Computed values

[DFT (PBEsol)] UAuCu4 (F-43m), +2.4% uniaxial strain along [001], other dimensions held (remark: not the ground state; doubtful: a reported test of magnetic order or of stability may not show what is said of it): max. atomic spin moment m_s = 1.436 μB
[rSCAN] HfCrRuAl (F-43m), +2.4% biaxial strain in the (111) plane: max. atomic spin moment m_s = 3.309 μB
[HSE06 hybrid DFT] ordered CsEuP₀.₅As₀.₅ (P4mm): max. atomic spin moment m_s = 6.721 μB
[HSEsol] TiHf₂TaO₈ (C222) (remark: not the ground state): max. atomic spin moment m_s = 0.755 μB
[MS0] CrCl₂ (P2₁): max. atomic spin moment m_s = 3.721 μB; vs expt.: CrCl2 (Pnnm): ordered moment 3.68 μB (for Cr, 4.2 K)
[HSE06 hybrid DFT] CrAg3Te4 (Ima2): max. atomic spin moment m_s = 3.499 μB
[PBEsol+U] KNiGaF₆ (P312): max. atomic spin moment m_s = 1.860 μB
[DFT (PBEsol)] Nd₂S₂Te (I4/mmm): max. atomic spin moment m_s = 2.960 μB
[r2SCAN meta-GGA] CsScMnBr₆ (P312): max. atomic spin moment m_s = 4.515 μB
[HISS] tetragonal Sr₃Ru₂O₇, (110) biaxial strain, ε = +2%: max. atomic spin moment m_s = 1.312 μB
[r2SCAN meta-GGA] MgV₂O₅ (Cmcm), [001]–[100] shear strain: +2.25%: max. atomic spin moment m_s = 1.024 μB, total energy per atom referenced to zero strain = 1.780 meV per atom, shear stress component = 1.984 GPa
[PBE0] EuHCl (P4/nmm), +1% uniaxial strain along [110], other dimensions held: max. atomic spin moment m_s = 6.818 μB
[HSE06 hybrid DFT] MgCo₃V₄O₁₂ (Im3̄) (remark: doubtful: the run may have ended in a false, metastable or unconverged electronic or spin state): max. atomic spin moment m_s = 1.088 μB
[PBE+U] Ca₂GdIr₂Ga₇ (R3̄m): max. atomic spin moment m_s = 6.930 μB
[HSE06 hybrid DFT] Sr₂CrTaO₆ (Fm3̄m), ferromagnetic (111) planes stacked antiferromagnetically: max. atomic spin moment m_s = 2.801 μB
[N12] CsVCl₃ (P6₃/mmc), +1.5% biaxial strain parallel to (0001), zero out-of-plane strain (remark: doubtful: the run may have ended in a false, metastable or unconverged electronic or spin state): max. atomic spin moment m_s = 1.949 μB, total energy per atom referenced to zero strain = 0.456 meV per atom, average in-plane stress (σ_xx + σ_yy)/2 (tensile > 0) = 0.399 GPa; vs expt.: unstrained CsVCl3 (P63/mmc): ordered moment 1.97 μB (for V, neutron diffraction)
[DFT (PBEsol)] RbErS₂ (R3̄m), external pressure of 6 GPa: max. atomic spin moment m_s = 2.726 μB
[WC] Tl₂MnGeTe₄ (I4̄2m): max. atomic spin moment m_s = 4.083 μB
[r²SCAN+rVV10] V2MoSe6 (P-6m2), +2% uniaxial strain along [11-20]: max. atomic spin moment m_s = 1.138 μB, total energy per atom referenced to zero strain = 3.408 meV per atom, uniaxial stress (+ tensile, − compressive) = 2.561 GPa
[MS1] Y₃TiO₆ (R3): max. atomic spin moment m_s = 0.847 μB
[r2SCAN meta-GGA] BaLa₂MnS₅ (I4/mcm), ferromagnetic (101) planes stacked antiferromagnetically: max. atomic spin moment m_s = 4.180 μB, ΔE vs. FM start = -25.20 meV per Mn atom; vs expt.: BaLa2MnS5 (I4/mcm): ordered moment 4.21 μB (for Mn, 7 K, powder neutron diffraction)
[DFT (PBE)] Zr₂Fe₈Co₁₃B₆ (Fm3̄m): max. atomic spin moment m_s = 1.710 μB
[PBEsol0] CdMoF₆ (R3̄), (0001) biaxial strain, ε = -0.8%: max. atomic spin moment m_s = 1.289 μB
[HSE06 hybrid DFT] Rb₃NiO₂ (P4₂/mnm): max. atomic spin moment m_s = 0.945 μB
[AM05] Zr₂Mn₆B (Fm3̄m), uud state: max. atomic spin moment m_s = 1.605 μB
[DFT (PBEsol)] Co2PdSiO4 (Fmm2): max. atomic spin moment m_s = 2.321 μB
[HSE06 hybrid DFT] Cr2Br7Cl (Cm): max. atomic spin moment m_s = 3.018 μB
[r2SCAN meta-GGA] Ba₄NiAsO₈ (Cmmm): max. atomic spin moment m_s = 1.013 μB
[DFT (PBEsol)] CuCrO2 (P63/mmc), -1.5% biaxial strain in the (0001) plane: max. atomic spin moment m_s = 2.799 μB, magnetocrystalline anisotropy energy (positive for an easy axis) = 0.001 meV per atom, MCA energy density (+ easy axis, − easy plane) = 0.012 MJ/m³, μ_orb of the most magnetic element = -0.028 μB, total energy per atom referenced to zero strain = 4.241 meV per atom, average in-plane stress (σ_xx + σ_yy)/2 (tensile > 0) = -4.067 GPa; vs expt.: CuCrO2 (R-3m): ordered moment 2.8 μB (for Cr, give or take 0.2, the largest moment of an elliptical helix, at 5 K, by neutron diffraction, on a single crystal)
[HSE06 hybrid DFT] CsInVCl₆ (P312), FM configuration: max. atomic spin moment m_s = 2.616 μB
[PBEsol+SOC] Y₂MnZrS₆ (R3), FM configuration: max. atomic spin moment m_s = 4.156 μB, highest atom-resolved orbital moment m_L in absolute value = 0.004 μB
[DFT (PBEsol)] MnFe4Al3 (P4/mmm), +1% uniaxial strain along [001]: max. atomic spin moment m_s = 1.784 μB, uniaxial stress (+ tensile, − compressive) = 2.237 GPa